PBE+D3(BJ) run on orthorhombic Mo1 S8 W3 (space group Imm2, No. 44), under biaxial strain of -1.6% in the (001) plane finished: average volume per atom = 16.9 Å³ per atom
DFT-PBE run on rhombohedral Cd1 Mn1 Te2 (space group R3m, No. 160) (remark: not the ground state) finished: average volume per atom = 34.1 Å³ per atom
CHGNet 0.3.0 (machine-learned potential) run on germanium-I finished: average volume per atom = 23.9 Å³ per atom; vs measured: volume = 22.64 Å³/atom (298 K, diffraction)
DFT-r2SCAN run on tetragonal MgHfO₃ (magnesium hafnate) (space group P4mm, No. 99) finished: average volume per atom = 13.7 Å³ per atom
DFT-PBEsol run on monoclinic Pd1 Si4 Ti3 (space group Pm, No. 6), under biaxial strain of -1% in the (001) plane finished: average volume per atom = 14.5 Å³ per atom
DFT (LDA) run on Heusler TiFe2Sn (space group Fm-3m), -1.5% biaxial strain in the (001) plane finished: average volume per atom = 12.8 Å³ per atom; vs measured: unstrained TiFe2Sn (Fm-3m): volume = 13.96 Å³/atom (diffraction)
PET-OMat-S (machine-learned potential) run on rhombohedral Si1 Sn1 (space group R3̄m, No. 166), under biaxial strain of +1% in the (112̄0) plane finished: average volume per atom = 28.3 Å³ per atom
MACE-MPA-0 (machine-learned potential) run on hcp yttrium finished: average volume per atom = 32.4 Å³ per atom; vs measured: volume = 33.01 Å³/atom (diffraction)